Computed values

At the r2SCAN+rVV10 level, SnBeAg2Te4 (space group I-4) (temperature: 300) shows a lattice thermal conductivity in its best direction at 300 K by the Boltzmann equation in r2SCAN of 1.72 W/(m K), a mean lattice thermal conductivity with one isotope of each element at 300 K by the Boltzmann equation in r2SCAN of 1.66 W/(m K), a share of the heat-carrying phonons' scattering that is by four-phonon collisions at 300 K by the Boltzmann equation in r2SCAN of 24.3 %, a free path beyond which half of the heat is carried at 300 K by the Boltzmann equation in r2SCAN of 64.9 nm, a lattice thermal conductivity along a at 300 K by the Boltzmann equation in r2SCAN of 1.72 W/(m K) and a lattice thermal conductivity along b at 300 K by the Boltzmann equation in r2SCAN of 1.72 W/(m K).
At the DFT (r2SCAN) level, Sn2Ba3 (space group P4/mbm) (temperature: 300) (remark: without scattering by electrons or spins; metallic, and in good metals electrons carry most of the heat; the lattice part leaves out scattering by electrons, so may be too high) shows a lattice thermal conductivity in its best direction at 300 K by the Boltzmann equation in r2SCAN of 0.90 W/(m K), a mean lattice thermal conductivity with one isotope of each element at 300 K by the Boltzmann equation in r2SCAN of 0.90 W/(m K), a lattice thermal conductivity along a at 300 K by the Boltzmann equation in r2SCAN of 0.90 W/(m K), a lattice thermal conductivity along b at 300 K by the Boltzmann equation in r2SCAN of 0.90 W/(m K) and a lattice thermal conductivity along c at 300 K by the Boltzmann equation in r2SCAN of 0.90 W/(m K).
According to DFT (r2SCAN), MoHf3N6 (space group Cmc21) has a lattice thermal conductivity in its best direction at 300 K by the Boltzmann equation in r2SCAN of 7.32 W/(m K).
According to DFT (r2SCAN), orthorhombic calcium hafnate has a lattice thermal conductivity in its best direction at 300 K by the Boltzmann equation in r2SCAN of 5.26 W/(m K).
According to DFT (r2SCAN), orthorhombic ZnSiN2 (space group Pna21) has a lattice thermal conductivity in its best direction at 300 K by the Boltzmann equation in r2SCAN of 60.24 W/(m K).
According to DFT (r2SCAN), CuMgInTe3 (space group Cm) has a lattice thermal conductivity in its best direction at 300 K by the Boltzmann equation in r2SCAN of 7.35 W/(m K).
According to DFT (r2SCAN), Pb3Sr2O8 (space group C2/m) has a lattice thermal conductivity in its best direction at 300 K by the Boltzmann equation in r2SCAN of 6.71 W/(m K).
According to DFT (r2SCAN), CaMg5O6 (space group C2/m) (temperature: 300) has a lattice thermal conductivity in its best direction at 300 K by the Boltzmann equation in r2SCAN of 15.32 W/(m K), a mean lattice thermal conductivity with one isotope of each element at 300 K by the Boltzmann equation in r2SCAN of 14.61 W/(m K), a share of the heat-carrying phonons' scattering that is by four-phonon collisions at 300 K by the Boltzmann equation in r2SCAN of 8.5 %, a free path beyond which half of the heat is carried at 300 K by the Boltzmann equation in r2SCAN of 38.9 nm, a lattice thermal conductivity along a at 300 K by the Boltzmann equation in r2SCAN of 14.54 W/(m K) and a lattice thermal conductivity along b at 300 K by the Boltzmann equation in r2SCAN of 12.99 W/(m K).
According to DFT (r2SCAN), Hg2PbO4 (space group Pbam) (temperature: 300) (remark: without scattering by electrons) has a lattice thermal conductivity in its best direction at 300 K by the Boltzmann equation in r2SCAN of 2.71 W/(m K), a mean lattice thermal conductivity with one isotope of each element at 300 K by the Boltzmann equation in r2SCAN of 1.96 W/(m K), a lattice thermal conductivity along a at 300 K by the Boltzmann equation in r2SCAN of 1.56 W/(m K), a lattice thermal conductivity along b at 300 K by the Boltzmann equation in r2SCAN of 1.60 W/(m K) and a lattice thermal conductivity along c at 300 K by the Boltzmann equation in r2SCAN of 2.71 W/(m K).
According to DFT (r2SCAN), Tb2CTe (space group R-3m) (temperature: 300) (remark: without scattering by electrons; metallic, and in good metals electrons carry most of the heat; the lattice part leaves out scattering by electrons, so may be too high) has a lattice thermal conductivity in its best direction at 300 K by the Boltzmann equation in r2SCAN of 5.82 W/(m K), a mean lattice thermal conductivity with one isotope of each element at 300 K by the Boltzmann equation in r2SCAN of 5.74 W/(m K), a lattice thermal conductivity along a at 300 K by the Boltzmann equation in r2SCAN of 5.53 W/(m K), a lattice thermal conductivity along b at 300 K by the Boltzmann equation in r2SCAN of 5.53 W/(m K) and a lattice thermal conductivity along c at 300 K by the Boltzmann equation in r2SCAN of 5.82 W/(m K).
At the DFT (r2SCAN) level, MgZnS2 (space group P-4m2) shows a lattice thermal conductivity in its best direction at 300 K by the Boltzmann equation in r2SCAN of 18.90 W/(m K).
At the r2SCAN+rVV10 level, Ga4SiSb2Te (space group I-42m) shows a lattice thermal conductivity in its best direction at 300 K by the Boltzmann equation in r2SCAN of 13.62 W/(m K).
According to DFT (r2SCAN), PtAgO2 (space group P2/m) has a lattice thermal conductivity in its best direction at 300 K by the Boltzmann equation in r2SCAN of 18.54 W/(m K).
At the DFT (r2SCAN) level, ZnCu2SiSe3S (space group Cm) shows a lattice thermal conductivity in its best direction at 300 K by the Boltzmann equation in r2SCAN of 5.41 W/(m K).
According to DFT (r2SCAN), AlPtO4 (space group Cmmm) (temperature: 300) (remark: without scattering by electrons; metallic, and in good metals electrons carry most of the heat; the lattice part leaves out scattering by electrons, so may be too high) has a lattice thermal conductivity in its best direction at 300 K by the Boltzmann equation in r2SCAN of 108.14 W/(m K), a mean lattice thermal conductivity with one isotope of each element at 300 K by the Boltzmann equation in r2SCAN of 64.75 W/(m K), a lattice thermal conductivity along a at 300 K by the Boltzmann equation in r2SCAN of 55.88 W/(m K), a lattice thermal conductivity along b at 300 K by the Boltzmann equation in r2SCAN of 27.55 W/(m K) and a lattice thermal conductivity along c at 300 K by the Boltzmann equation in r2SCAN of 108.14 W/(m K).
At the DFT (r2SCAN) level, karrooite (MgTi2O5) (space group Cmcm) shows a lattice thermal conductivity in its best direction at 300 K by the Boltzmann equation in r2SCAN of 10.86 W/(m K).
According to DFT (r2SCAN), Dy2TeS2 (space group Immm) has a lattice thermal conductivity in its best direction at 300 K by the Boltzmann equation in r2SCAN of 5.71 W/(m K).
According to DFT (r2SCAN), TaHoCa2O6 (space group P21/c) has a lattice thermal conductivity in its best direction at 300 K by the Boltzmann equation in r2SCAN of 3.39 W/(m K).
According to DFT (r2SCAN), Sr3Ga3N5 (space group P-1) has a lattice thermal conductivity in its best direction at 300 K by the Boltzmann equation in r2SCAN of 4.31 W/(m K).
According to DFT (r2SCAN), thortveitite (Sc2Si2O7) (space group C2/m) (temperature: 300) has a lattice thermal conductivity in its best direction at 300 K by the Boltzmann equation in r2SCAN of 10.44 W/(m K), a mean lattice thermal conductivity with one isotope of each element at 300 K by the Boltzmann equation in r2SCAN of 9.70 W/(m K), a share of the heat-carrying phonons' scattering that is by four-phonon collisions at 300 K by the Boltzmann equation in r2SCAN of 15.3 %, a free path beyond which half of the heat is carried at 300 K by the Boltzmann equation in r2SCAN of 46.1 nm, a lattice thermal conductivity along a at 300 K by the Boltzmann equation in r2SCAN of 9.85 W/(m K) and a lattice thermal conductivity along b at 300 K by the Boltzmann equation in r2SCAN of 8.76 W/(m K). Measurements on it find a thermal conductivity of 9.3 W/(m K) (polycrystal, 295 K, steady-state thermoreflectance).
According to DFT (r2SCAN), BaSiN2 (space group Cmce) has a lattice thermal conductivity in its best direction at 300 K by the Boltzmann equation in r2SCAN of 10.10 W/(m K).
According to r2SCAN+rVV10, ZrRb2Te3 (space group P21/c) has a lattice thermal conductivity in its best direction at 300 K by the Boltzmann equation in r2SCAN of 0.62 W/(m K).
According to r2SCAN+rVV10, ordered Hg0.4Cd0.4Zn0.2Te (space group C2) (temperature: 300) has a lattice thermal conductivity in its best direction at 300 K by the Boltzmann equation in r2SCAN of 0.92 W/(m K), a mean lattice thermal conductivity with one isotope of each element at 300 K by the Boltzmann equation in r2SCAN of 0.89 W/(m K), a share of the heat-carrying phonons' scattering that is by four-phonon collisions at 300 K by the Boltzmann equation in r2SCAN of 30.9 %, a free path beyond which half of the heat is carried at 300 K by the Boltzmann equation in r2SCAN of 66.2 nm, a lattice thermal conductivity along a at 300 K by the Boltzmann equation in r2SCAN of 0.90 W/(m K) and a lattice thermal conductivity along b at 300 K by the Boltzmann equation in r2SCAN of 0.83 W/(m K).
At the DFT (r2SCAN) level, TiMgDy2O6 (space group P21/c) shows a lattice thermal conductivity in its best direction at 300 K by the Boltzmann equation in r2SCAN of 5.43 W/(m K).